Calculated properties

revPBE+D3(BJ) gives tetragonal CsAuI3 perovskite (I4/mmm) a hole eff. mass (directional harmonic avg.) of 0.144 mₑ.
PBE predicts that wurtzite aluminium nitride (+3% equibiaxial strain in (0001)) has a hole eff. mass (directional harmonic avg.) of 0.627 mₑ, a strain energy E$_{s}$ of 24.63 meV/atom and an average in-plane normal stress (+ tensile, − compressive) of 11.85 GPa.
PBE gives K2PdC2 (P-3m1) (+1.5% uniaxial strain along [0001], other dimensions held) (remark: doubtful) a hole eff. mass (directional harmonic avg.) of 0.785 mₑ.
LDA gives ilmenite-type MgGeO3 (R-3) a hole eff. mass (directional harmonic avg.) of 1.924 mₑ.
vdW-DF-cx gives tetragonal C$_{2}$GeSi (P-4m2) (uniaxial strain ε = -0.5% along [001]) a hole eff. mass (directional harmonic avg.) of 0.408 mₑ, a strain energy E$_{s}$ of 0.245 meV/atom and a uniaxial normal stress (compression negative) of -1.359 GPa.
PBEsol predicts that zinc blende indium monophosphide (at a pressure of 4 GPa) has a hole eff. mass (directional harmonic avg.) of 0.146 mₑ, a Voigt–Reuss–Hill shear modulus of 31.70 GPa, a Young's modulus (Voigt–Reuss–Hill average) of 84.57 GPa, a single-crystal elastic constant C11 of 111.1 GPa and a single-crystal elastic constant C12 of 71.71 GPa. When InP (F-43m) at ambient pressure is measured, the hole mass is 0.4 m_e (averaged), the Young's modulus is 95 GPa (polycrystal), the C11 is 102.2 GPa (single crystal, 298 K) and the C12 is 56.1 GPa (298 K). When InP (zincblende, F-43m) at ambient pressure is measured, the shear modulus is 36.5 GPa (isotropic polycrystal average).
PBEsol gives cubic Ba$_{3}$PbSe$_{4}$ (Pm-3m) (remark: doubtful) a hole eff. mass (directional harmonic avg.) of 0.225 mₑ and a highest phonon frequency at q = 0 for the cell used in the calculation of 134.9 cm^-1.
r2SCAN+rVV10 predicts that ScInN2 (R3m) has a hole eff. mass (directional harmonic avg.) of 0.920 mₑ.
PBEsol predicts that KNa2CuO2 (I4mm) (at 12 GPa) (remark: doubtful) has a hole eff. mass (directional harmonic avg.) of 2.219 mₑ.
GLLB-SC predicts that rock salt strontium monoxide (Fm-3m) (remark: doubtful) has a hole eff. mass (directional harmonic avg.) of 1.143 mₑ.
PBE predicts that tetragonal GaN$_{2}$Y (P-4m2) (-2% equibiaxial strain in (001)) has a hole eff. mass (directional harmonic avg.) of 1.405 mₑ, a strain energy E$_{s}$ of 5.377 meV/atom and an average in-plane normal stress (+ tensile, − compressive) of -2.894 GPa.
r2SCAN predicts that tetragonal HgMgS$_{2}$ (P-4m2) has a hole eff. mass (directional harmonic avg.) of 0.421 mₑ, a Voigt–Reuss–Hill shear modulus of 17.48 GPa, a Young's modulus (Voigt–Reuss–Hill average) of 47.74 GPa, a single-crystal elastic constant C11 of 91.31 GPa and a single-crystal elastic constant C12 of 37.73 GPa.
PBEsol predicts that rock salt magnesium monoxide (+3% [001]/[110] shear strain) has a hole eff. mass (directional harmonic avg.) of 0.866 mₑ, a Voigt–Reuss–Hill shear modulus of 124.6 GPa, a Young's modulus (Voigt–Reuss–Hill average) of 295.9 GPa, a strain energy E$_{s}$ of 3.789 meV/atom and a shear stress σ$_{s}$ of 4.326 GPa. As measured, unstrained MgO (periclase, Fm-3m) has a shear modulus of 129.4 GPa. As measured, unstrained MgO (rock-salt, Fm-3m) has a Young's modulus of 300 GPa.
r2SCAN predicts that tetragonal BPS$_{4}$ (boron thiophosphate) (I-4) has a hole eff. mass (directional harmonic avg.) of 0.558 mₑ.
PBEsol gives zinc blende gallium monoarsenide (F-43m) a hole eff. mass (directional harmonic avg.) of 0.064 mₑ, a Voigt–Reuss–Hill shear modulus of 42.95 GPa, a Young's modulus (Voigt–Reuss–Hill average) of 106.9 GPa, a single-crystal elastic constant C11 of 109.7 GPa and a single-crystal elastic constant C12 of 49.88 GPa. As measured, GaAs (F-43m) has a hole mass of 0.5 m_e (averaged), a shear modulus of 46.6 GPa, a Young's modulus of 119 GPa (single crystal), a C11 of 119 GPa (300 K) and a C12 of 54 GPa (zincblende, 298 K).
PBEsol predicts that cubic BAs (F-43m) (-1.5% biaxial strain in the (001) plane) has a hole eff. mass (directional harmonic avg.) of 0.227 mₑ, a strain energy E$_{s}$ of 6.614 meV/atom and an average in-plane normal stress (+ tensile, − compressive) of -4.972 GPa.